DFT results

BeHg3S4 [I-42m] (+1% biaxial strain in the (001) plane, other dimensions held) was studied in HSE06, where its calculated bandgap equals 1.34 eV.
Experiment gives Al0.75Ga0.25N (alloy, wurtzite, P63mc) a band gap of 5.25 eV (film, 300 K, deep-UV photoluminescence). ordered Al0.75Ga0.25N [P-43m, No. 215] was studied in PBEsol, where its calculated bandgap equals 3.31 eV.
BaSrAlNbO6 [F-43m, No. 216] was studied in DD-r²SCANH, where its calculated bandgap equals 5.19 eV.
Within HSE06, Hg5MgSe2Te4 [P3m1, No. 156] is found to have a calculated bandgap of 0.00 eV.
Si5C3 [R3m] (+2% uniaxial strain along [0001]) was studied in HSE12s, where its calculated bandgap equals 0.00 eV.
HfZr3CN3 [P3m1, No. 156] was studied in HISS+SOC, where its calculated bandgap equals 0.00 eV.
Within DD-r²SCANH, K2ZnO2 [I4/mmm, No. 139] is found to have a calculated bandgap of 5.15 eV.
Within HSE06, TiRhAs [F-43m, No. 216] is found to have a calculated bandgap of 1.65 eV.
ordered Mg0.75Zn0.25O [C2/m, No. 12] was studied in SCAN0, where its calculated bandgap equals 6.35 eV.
Ta4GaAlC2 [P-6m2, No. 187] was studied in r²SCAN, where its calculated bandgap equals 0.00 eV.
Within HSE06, In2Al2N3As [Cmm2, No. 35] is found to have a calculated bandgap of 0.00 eV.
LiTiTe2 [P-3m1] was studied in HSE06 (remark: doubtful), where its calculated bandgap equals 1.13 eV.
BaYIn2 [P4/mmm] was studied in OFR2, where its calculated bandgap equals 0.00 eV.
Within HSE06, Sr6AlFeO2 [Fm-3m, No. 225] (uniaxial strain ∥ [111]: -0.5%) is found to have a calculated bandgap of 0.00 eV.
Ti3MoWAl [I4/mmm, No. 139] was studied in HSE06, where its calculated bandgap equals 0.00 eV.
Measurements on HgI2 (β, Cmc21) at ambient pressure find a band gap of 2.39 eV. HgI2 [Cmc21] (at 1 GPa) was studied in M11-L, where its calculated bandgap equals 2.82 eV.
Within r²SCAN, Sn2HfGeN4 [Cm] (+2% uniaxial strain along [010]) is found to have a calculated bandgap of 1.52 eV.
Within HSE06, Cu2HgTiS4 [I-42m, No. 121] is found to have a calculated bandgap of 1.27 eV.
When unstrained WO3 (phase not stated) is measured, the band gap is 2.7 eV (indirect, approximate). Within HSE06, WO3 [Pbcm, No. 57] (uniaxial strain ∥ [100]: -0.75%) is found to have a calculated bandgap of 2.75 eV.
Ba2GaNbO6 [Fm-3m, No. 225] was studied in r²SCAN0+SOC, where its calculated bandgap equals 5.87 eV.
Within LDA (VWN), Mg3HgSe4 [P-43m] (+2.4% biaxial strain in the (111) plane) is found to have a calculated bandgap of 0.96 eV.
B2PAs [P-4m2, No. 115] (under biaxial strain of -1.5% in the (100) plane) was studied in HSE06, where its calculated bandgap equals 1.59 eV.
Within HSE06, MnSTe [F-43m] (on the lattice of ReSTe) is found to have a calculated bandgap of 0.21 eV.
Ca2PN3 [Cmc21] was studied in GW (G₀W₀@r²SCAN), where its calculated bandgap equals 3.86 eV.